At the GGA-PBEsol level, rhombohedral scandium aluminate (ScAlO3) [R32, #155] ((11-20) plane strained biaxially by +1.5%, remaining dimensions unchanged) shows an elastic strain energy of 6.206 meV atom⁻¹ and an average in-plane stress (tensile positive) of 6.653 GPa.

At the GGA-PBE level, orthorhombic ordered Sn0.25Si0.75O2 [Immm, #71] (-2% biaxial strain parallel to (001)) shows a unit-cell edge length a of 5.575 Å, a lattice parameter b of 5.994 Å, a c-axis lattice parameter of 6.368 Å, a ρ of 5.166 g/cc, a mean NN distance of 1.788 Å and a smallest first-neighbour distance of oxygen of 1.734 Å.

At the PET-OMat-S (machine-learned potential) level, tetragonal Mn6AgAlC2 [P4/mmm, #123] shows a minimum optical phonon frequency ω_min at the Γ point (imaginary modes negative) of 111.4 cm-1.

According to SCAN, NbRu [P4/mmm] has a N(E) within ~0.2 eV of E_F of 1.046 states/eV per atom and a mean magnitude of the group velocity on the Fermi surface of 5.039 10⁵ m/s.

At the MACE-MPA-0 (machine-learned potential) level, tetragonal Au6InSn [P4/mmm, #123] shows a formation energy per atom of -0.06 eV per atom.

According to GGA-PBEsol, tetragonal CdAgCu2 [P4/mmm, #123] has a ρ of 9.793 g/cc, a unit-cell edge length a of 4.048 Å, a c-axis lattice parameter of 3.595 Å and an average Cd-site bond length (12 nearest neighbors) of 2.759 Å.

Experiment gives Cs2AgBiBr6 (Fm-3m) a smallest direct gap of 2.5 eV (film, optical absorption). At the optB88-vdW level, elpasolite cesium silver bismuth bromide shows a theoretical min. direct gap of 2.279 eV.

According to SevenNet-0 (machine-learned potential), monoclinic SnHfSi2O8 [C2, #5] has a Voigt–Reuss–Hill shear modulus of 16.55 GPa and a polycrystalline Young's modulus (Hill) of 41.88 GPa.

At the r²SCAN level, L10 MnGa (3 GPa) shows an atomic volume of 13.2 Å^3/atom.

According to r²SCAN, HfSiO4 [P-6m2] (remark: doubtful) has a reciprocal of the direction-averaged inverse hole effective mass of 2.096 m₀.

At the PET-OMat-S (machine-learned potential) level, CsW2O6 [Fd-3m] shows an atomic volume of 16.1 Å^3/atom.

At the LDA level, tetragonal Sb2RuCoO6 [P4mm, #99] (4 GPa) shows a N(E) within ~0.2 eV of E_F of 0.576 states/eV per atom.

According to GGA-PBE, fluorite-type nickel disilicide (+1% biaxial strain parallel to (111)) has a minimum optical phonon frequency ω_min at the Γ point (imaginary modes negative) of 285.4 cm-1.

When unstrained CdF2 (fluorite, Fm-3m) is measured, the Poisson's ratio is 0.358 (295 K, Hill average of single-crystal constants, ultrasonic pulse), the longitudinal speed of sound is 4.838 km/s (295 K, Hill average of single-crystal constants, ultrasonic pulse), the transverse speed of sound is 2.26 km/s (295 K, Hill average of single-crystal constants, ultrasonic pulse) and the Debye temperature is 322.7 K (295 K, from elastic constants, Hill average of single-crystal constants, ultrasonic pulse). At the GGA-PBEsol level, fluorite cadmium fluoride (in the CaF2 lattice) shows a Poisson's ratio ν_H in the Hill approximation of 0.368, a longitudinal sound speed in the polycrystalline material of 4.630 km/s, a polycrystalline transverse sound velocity of 2.119 km/s and a Debye temperature derived from elastic moduli of 300.0 K.

At the SevenNet-l3i5 (machine-learned potential) level, HfMoCN [P3m1] shows a B_0 of 335 GPa.

According to r²SCAN, orthorhombic SnGe4Si [Imm2, #44] (-2% biaxial strain parallel to (001)) has a theoretical min. direct gap of 0.311 eV.

At the PET-MAD-S 1.6 (machine-learned potential) level, LiIn3 [Pm-3m] shows an atomic volume of 22.8 Å^3/atom.

At the r²SCAN level, trigonal InAuPdSn [P3m1, #156] shows a theoretical bandgap of 0.00 eV.

At the MACE-MPA-0 (machine-learned potential) level, orthorhombic VTiSi2 [Cmmm, #65] (under uniaxial strain of +1.5% in the [001] direction) shows an elastic strain energy of 1.386 meV atom⁻¹ and a longitudinal stress in uniaxial tension (+) or compression (−) of 2.103 GPa.

At the GGA-PBE level, rhombohedral ordered MgSn0.5Ge0.5O3 [R3, #146] shows an atomic volume of 10.9 Å^3/atom.

According to MACE-MPA-0 (machine-learned potential), HgCd3S2Se2 [P3m1] has a B_0 of 43 GPa.

According to GGA-PBEsol, hexagonal NbWSi [P-62m, #189] has a Voigt–Reuss–Hill shear modulus of 124.2 GPa, a polycrystalline Young's modulus (Hill) of 319.0 GPa, an elastic stiffness coefficient c11 of 408.6 GPa, an elastic stiffness coefficient c12 of 171.8 GPa, an elastic stiffness coefficient c13 of 179.3 GPa and an elastic stiffness coefficient c33 of 344.7 GPa.

At the GGA-PBE level, Ni4GeSi3 [Pm] shows a N(E) within ~0.2 eV of E_F of 0.263 states/eV per atom.

At the PBE+D3 level, monoclinic ordered In0.5Al0.5As0.5Sb0.5 [Pm, #6] (uniaxially strained by +2.25% along [100], zero transverse strain) shows an elastic strain energy of 4.191 meV atom⁻¹ and a longitudinal stress in uniaxial tension (+) or compression (−) of 1.996 GPa.

According to LDA, monoclinic EuSrO2 [P2/m, #10] has a N(E) within ~0.4 eV of E_F of 0.603 states/eV per atom, a spin polarisation near the Fermi level of 78.63 % and a largest local spin magnetic moment μ_spin of 6.694 Bohr magnetons.

According to LDA, monoclinic Sc2InBN4 [P2/m, #10] has a formation energy per atom of -1.29 eV per atom.

According to GGA-PBE, triclinic ordered In4Ge0.5Si0.5O8 [P-1, #2] (remark: doubtful: it includes the strain energy of another functional's geometry) has a formation energy per atom of -1.59 eV per atom.

At the SevenNet-0+D3(BJ) (machine-learned potential) level, rhombohedral In4GaAl2P7 [R3m, #160] (under uniaxial strain of +1.5% in the [11-20] direction) shows an atomic volume of 23.2 Å^3/atom.

According to AM05, LiCaGa [P-6m2] has an atomic volume of 22.8 Å^3/atom.

At the LDA level, ilmenite-type manganese metagermanate [R-3, #148] (remark: doubtful) shows a reciprocal of the direction-averaged inverse hole effective mass of 2.335 m₀.

At the HSE06@PBE level, monoclinic Ga2AlAs3 [Cm, #8] (in the Ga2AlP3 lattice) shows a theoretical min. direct gap of 2.122 eV.

According to r2SCAN+rVV10, orthorhombic ordered PbHf0.5Ti0.5O3 [Amm2, #38] has a theoretical bandgap of 2.64 eV.